crystal; symmetry; system; experiment; theory; remark; result
copper; Fm3̄m, #225; +0.8% isotropic strain within the (001) plane; unstrained Cu (Fm-3m): band gap 0 eV (a metal, no gap); r2SCAN meta-GGA; -; theoretical band gap 0.00 eV
selenium; P3₁21, #152; +1% isotropic strain within the (0001) plane; unstrained Se (P3121): band gap 1.8 eV (298 K); vdW-DF2; -; theoretical band gap 0.69 eV
CsPbCl₂Br; P4/mmm, #123; +1.2% isotropic strain within the (100) plane; unstrained CsPbCl2Br (alloy, Pnma): band gap 2.88 eV; revPBE+D3(BJ); -; theoretical smallest direct gap 1.984 eV
ZnTiIr₂; Fm3̄m, #225; -2.4% isotropic strain within the (111) plane; -; r2SCAN meta-GGA; -; lowest optical phonon at the zone centre (negative if imaginary) 173.0 cm⁻¹
ordered W₀.₅Mo₀.₅S₁.₇₅Se₀.₂₅; P3m1, #156; (0001) biaxial strain, ε∥ = -1.5%, ε⊥ = 0; -; HSE06@PBE; -; theoretical smallest direct gap 2.295 eV
ZrAg₅; F4̄3m, #216; -; -; EAM (force field); -; lowest optical phonon at the zone centre (negative if imaginary) -31.82 cm⁻¹
ordered Ge₀.₃Si₀.₇; Imm2, #44; -0.8% isotropic strain within the (001) plane; -; GFN1-xTB (tight binding); doubtful: the gap is so narrow that the bands may be inverted; hole mass (harmonic mean over directions) 0.222 m_e
SrAgAs; P6₃/mmc, #194; -; volume 24.55 Å³/atom (diffraction); r2SCAN meta-GGA; -; volume 24.9 Å³ per atom